{"compound": "AlZrSr₂O₆", "space_group": "Fm-3m", "system": "substitutional tin on the zirconium site, 1 in 4", "method": "HSE12s", "average DOS within approximately ±0.4 eV of the Fermi level [states/eV per atom]": 0.389}
{"compound": "Ca2Cu4SiGe", "space_group": "P-3m1", "system": "(10-10) surface, 3.5 Å film", "method": "DFT-PBEsol", "surface formation energy [J/m^2]": 1.45}
{"compound": "TiCrC", "space_group": "P-62m", "method": "DFT-PBEsol", "spin polarization ratio near the Fermi energy [%]": -26.71, "maximum site-projected spin moment [μB]": 0.885}
{"compound": "Ir2NiGe4", "space_group": "C2/m", "system": "(110) surface, 10.1 Å film", "method": "PBEsol+DMFT", "highest long-lived on-site d-electron moment in the paramagnetic (PM) phase [μB]": 0.052, "maximum instantaneous local moment of a d shell [μB]": 1.000, "m*/m_band": 1.044}
{"compound": "Ga₄Ba", "space_group": "I4/mmm", "method": "DFT (r2SCAN)", "cell volume per atom [A^3/atom]": 22.4, "experiment": "volume = 22.48 Å³/atom (diffraction)"}
{"compound": "NiRhLaSi₂", "space_group": "P4/nmm", "system": "(100) face, 6.1 Å film", "method": "WC", "average DOS within approximately ±0.2 eV of the Fermi level [states/eV per atom]": 0.959}
{"compound": "Rb2PdF3Cl", "space_group": "Amm2", "method": "DFT (r2SCAN)", "cell length a [Å]": 3.806, "lattice constant b [Å]": 9.941, "cell length c [Å]": 8.302}
{"compound": "Al₂Ti₆C", "space_group": "Fm-3m", "system": "(111) face, 4.7 Å film", "method": "BEEF-vdW", "remark": "doubtful: it includes the strain energy of another functional's geometry", "surface formation energy [J/m^2]": 1.97}